With DFT-LDA, we obtain for tetragonal BaAg₂Si₂ in I4/mmm, #139 (biaxially strained by +2% in the (110) plane) (remark: without LO-TO splitting) a top optical phonon of 328 cm-1.
With GGA-PBEsol, we obtain for tetragonal SrYRu₂Si₂ in P4mm, #99 (remark: without LO-TO splitting) a top optical phonon of 368 cm-1.
Calculations on half-Heusler HfIrAs with GGA-PBEsol (remark: without LO-TO splitting) yield a top optical phonon of 179 cm-1.
With GGA-PBEsol, we obtain for monoclinic Na₂Al₂STeSe₂ in C2, #5 (remark: without LO-TO splitting) a top optical phonon of 426 cm-1.
With GGA-PBEsol, we obtain for tetragonal Mn₂FeGa in P4/mmm, #123 (remark: without LO-TO splitting) a top optical phonon of 321 cm-1.
Calculations on rhombohedral ScNaS₂ in R-3m, #166 with GGA-PBEsol (remark: without LO-TO splitting) yield a top optical phonon of 364 cm-1.
With HSE, we obtain for orthorhombic NbVMo₄ in Cmmm, #65 (remark: without LO-TO splitting) a top optical phonon of 291 cm-1.
Calculations on orthorhombic ZnV₂O₆ in Amm2, #38 (at 2 GPa) with r²SCAN (remark: without LO-TO splitting) yield a top optical phonon of 1077 cm-1. Measurements on ZnV2O6 (C2/m) at ambient pressure find a highest zone-centre phonon of 914 cm⁻¹ (powder, Raman).
Calculations on cubic LaInF₆ in Fm-3m, #225 with vdW-DF3-opt1 (remark: without LO-TO splitting) yield a top optical phonon of 582 cm-1.
With r²SCAN, we obtain for Hf3NbPd8 in C2/m (on the lattice of NbV3Pd8) (remark: without LO-TO splitting) a top optical phonon of 267 cm-1.
With PET-OMAD-S (machine-learned potential), we obtain for Hf2NbAlC4 in Pmmm (remark: without LO-TO splitting) a top optical phonon of 733 cm-1.
With PET-MAD-S 1.6 (machine-learned potential), we obtain for SrAs3 in C2/m (remark: without LO-TO splitting) a top optical phonon of 240 cm-1.
Calculations on orthorhombic ScTiNO₂ in I2₁2₁2₁, #24 with r2SCAN+D3(BJ) (remark: without LO-TO splitting) yield a top optical phonon of 888 cm-1.
With GGA-PBEsol, we obtain for rhombohedral Ga₂B₂N₃Sb in R3m, #160 (remark: without LO-TO splitting) a top optical phonon of 1076 cm-1.
Calculations on NbCo3Al2 in P4/mmm (at 10 GPa) with SevenNet-0 (machine-learned potential) (remark: without LO-TO splitting) yield a top optical phonon of 384 cm-1.
With vdW-DF2, we obtain for cubic Ta₃W₅ in Im-3m, #229 (remark: without LO-TO splitting) a top optical phonon of 193 cm-1.